## lanthanum lead sulfide (La5Pb3S) (space group No. 193), gallium on the lead site (Ga_Pb), 1 in 12
hybrid DFT (HSE06) results
density of states within about 0.4 eV of the Fermi level: 0.485 states/eV per atom

## Pd3In intermetallic (space group No. 221), antimony on the indium site (Sb_In), 1 in 8
DFT (r2SCAN) results
density of states within about 0.4 eV of the Fermi level: 0.666 states/eV per atom

## LuFe4Al8 intermetallic (space group No. 139)
HSEsol results
density of states within about 0.4 eV of the Fermi level: 0.329 states/eV per atom
spin polarisation near the Fermi level: -29.26 %
largest spin moment on one atom: 2.564 μB
experimental value: ordered moment 1.3 μB (for Fe)

## strontium iridium cobalt silicide (Sr2IrCoSi2) (space group No. 115), neutral interstitial argon (Ar_i), 24-atom cell
hybrid DFT (HSE06) results
density of states within about 0.4 eV of the Fermi level: 0.382 states/eV per atom

## Au7Ag5 (space group C2/m)
DFT (LDA) results
remark: doubtful
density of states within about 0.4 eV of the Fermi level: 0.250 states/eV per atom

## strontium iridium aluminum germanide (Sr2Ir4AlGe3) (space group No. 115), neutral iridium vacancy (V_Ir) (site 1 of 3), 30-atom cell
hybrid DFT (HSE06) results
density of states within about 0.4 eV of the Fermi level: 0.391 states/eV per atom

## hcp Ba (space group P63/mmc)
r2SCAN+D3(BJ) results
density of states within about 0.4 eV of the Fermi level: 1.739 states/eV per atom

## Hf3AlN (space group Cmcm), B substituting for N, 1 in 6
DFT (PBEsol) results
density of states within about 0.4 eV of the Fermi level: 0.529 states/eV per atom

## Ca2Ag4ZnAl3 intermetallic (space group No. 115)
HSE12s results
density of states within about 0.4 eV of the Fermi level: 0.443 states/eV per atom

## Ca3GaO (space group Pm-3m), Cd substituting for Ga, 1 in 8
r2SCAN+SOC results
density of states within about 0.4 eV of the Fermi level: 0.519 states/eV per atom

## hafnium tungsten carbide (HfWC) (space group No. 157), neutral tungsten interstitial (W_i), 27-atom cell
r2SCAN+SOC results
density of states within about 0.4 eV of the Fermi level: 0.407 states/eV per atom

## AgTeF6 (space group No. 225), neutral fluorine interstitial (F_i), 32-atom cell
DFT (PBEsol) results
density of states within about 0.4 eV of the Fermi level: 0.376 states/eV per atom

## CrHfCN (space group No. 123)
DFT (r2SCAN) results
density of states within about 0.4 eV of the Fermi level: 0.118 states/eV per atom
largest spin moment on one atom: 2.505 μB

## zirconium nitride (Zr6N) (space group No. 12), carbon on the nitrogen site (C_N), 1 in 4
r2SCAN+SOC results
density of states within about 0.4 eV of the Fermi level: 0.836 states/eV per atom

## cubic quadruple perovskite CaMn7O12, neutral oxygen vacancy (V_O), 40-atom cell
hybrid DFT (HSE06) results
remark: not the ground state
density of states within about 0.4 eV of the Fermi level: 0.065 states/eV per atom
spin polarisation near the Fermi level: 99.76 %
net spin moment of the cell: 56 μB
largest spin moment on one atom: 4.060 μB

## yttrium rhodium platinum silicide (YRhPtSi2) (space group No. 119)
DFT (r2SCAN) results
density of states within about 0.4 eV of the Fermi level: 0.493 states/eV per atom

## YScAgIn (space group F-43m)
hybrid DFT (HSE06) results
density of states within about 0.4 eV of the Fermi level: 0.528 states/eV per atom

## Hf3CrAl2C2 (space group P3m1)
optB88-vdW results
density of states within about 0.4 eV of the Fermi level: 0.453 states/eV per atom
spin polarisation near the Fermi level: 12.87 %
largest spin moment on one atom: 1.488 μB

## HfTaNbC3 (space group P3m1), neutral Ta vacancy (site 1 of 2), 48-atom cell
r2SCAN+rVV10 results
density of states within about 0.4 eV of the Fermi level: 0.360 states/eV per atom

## V2MoAu intermetallic (space group No. 123)
HSE12s results
density of states within about 0.4 eV of the Fermi level: 0.849 states/eV per atom

## Hf2Ti2MoIr3 intermetallic (space group No. 22)
SG4 results
density of states within about 0.4 eV of the Fermi level: 0.552 states/eV per atom

## Y4PdGa12 intermetallic (space group No. 229), neutral yttrium vacancy (V_Y), 34-atom cell
DFT (r2SCAN) results
density of states within about 0.4 eV of the Fermi level: 0.315 states/eV per atom

## Ca2MgPt4Al3 (space group P-4m2), In substituting for Mg, 1 in 4
DFT (PBEsol) results
density of states within about 0.4 eV of the Fermi level: 0.437 states/eV per atom

## RuIr3Co3 intermetallic (space group No. 176), copper on the ruthenium site (Cu_Ru), 1 in 4
DFT (PBEsol) results
density of states within about 0.4 eV of the Fermi level: 1.333 states/eV per atom
spin polarisation near the Fermi level: 2.52 %
largest spin moment on one atom: 1.192 μB

## alpha-Ti (space group P63/mmc), Ga substituting for Ti, 5.56% Ga
HSEsol results
density of states within about 0.4 eV of the Fermi level: 0.637 states/eV per atom

## cobalt zinc germanide (Co3Zn2Ge2) (space group No. 166), palladium on the cobalt site (Pd_Co) (11-fold site), 1 in 12
DFT (PBEsol) results
density of states within about 0.4 eV of the Fermi level: 0.648 states/eV per atom

## Ir3Co4Pt intermetallic (space group No. 99)
BEEF-vdW results
density of states within about 0.4 eV of the Fermi level: 1.302 states/eV per atom
spin polarisation near the Fermi level: -17.93 %
largest spin moment on one atom: 1.726 μB

## V5Cr intermetallic (space group No. 65), neutral vanadium vacancy (Vac_V) (site 1 of 3), 24-atom cell
mBEEF results
density of states within about 0.4 eV of the Fermi level: 1.396 states/eV per atom

## CrRh3 intermetallic (space group No. 221), gallium on the rhodium site (Ga_Rh), 1 in 24
DFT (PBEsol) results
density of states within about 0.4 eV of the Fermi level: 0.973 states/eV per atom
spin polarisation near the Fermi level: 34.82 %
net spin moment of the cell: 9.953 μB
largest spin moment on one atom: 1.875 μB

## nickel bismuth telluride (NiBiTe) (space group No. 156), phosphorus on the bismuth site (P_Bi), 1 in 9
r2SCAN+SOC results
density of states within about 0.4 eV of the Fermi level: 0.429 states/eV per atom

## LaNiAl intermetallic (space group No. 14), tin on the aluminum site (Sn_Al), 1 in 8
hybrid DFT (HSE06) results
density of states within about 0.4 eV of the Fermi level: 0.417 states/eV per atom

## HfRu2In intermetallic (space group No. 123), neutral indium-on-hafnium antisite defect (In_Hf), 32-atom cell
r2SCAN+D3(BJ)-ATM results
density of states within about 0.4 eV of the Fermi level: 0.639 states/eV per atom